Simulation summary

Calculations on TaZn2Al in P4/mmm, tetragonal with HSE06 yield a lowest zone-centre optic mode frequency (negative when imaginary) of 151.3 cm^-1.

Calculations on ScGaAlN3 in Imm2, orthorhombic with r2SCAN yield a ΔE_f of -1.19 eV per atom.

With r2SCAN, we obtain for Cd6S5Se in R3m, rhombohedral an electron band mass of 0.14 m_e.

Calculations on In3GaAs4 in P-4m2, tetragonal ((110) biaxial strain, ε = -0.75%) with r2SCAN yield a computed minimum direct energy gap of 0.177 eV. Measurements on unstrained In3GaAs4 (alloy, F-43m) find a band gap of 0.57 eV (13 K, photoluminescence).

Calculations on PbCdSn2Se4 in Pmmm, orthorhombic (sheared by +2.25% between the [100] and [010] axes) with LDA (remark: without LO-TO splitting) yield a highest phonon wavenumber at q = 0 (without LO–TO splitting) of 148 cm^-1.

With PBEsol, we obtain for Co2AlGe in P4/mmm, tetragonal a C12 of 107.1 GPa, a C13 of 156.2 GPa, a C33 of 285.7 GPa, a C44 of 109.1 GPa, a maximum atom-resolved spin moment of 0.622 μ_B and a Poisson's ratio (Hill) of 0.302.

Calculations on Zr2Ru in P-3m1, trigonal with HSE06 yield a computed VBM–CBM gap of 0.00 eV.

With r2SCAN, we obtain for AlB2-type zirconium diboride in P6/mmm, hexagonal ((10-10) biaxial strain, ε = -0.5%) a D(E) averaged from about 0.2 eV below to about 0.2 eV above E_F of 0.098 states/eV per atom, an energy difference ΔE with respect to the unstrained lattice of 0.988 meV per atom and a ⟨σ_∥⟩ (tension positive) of -3.103 GPa.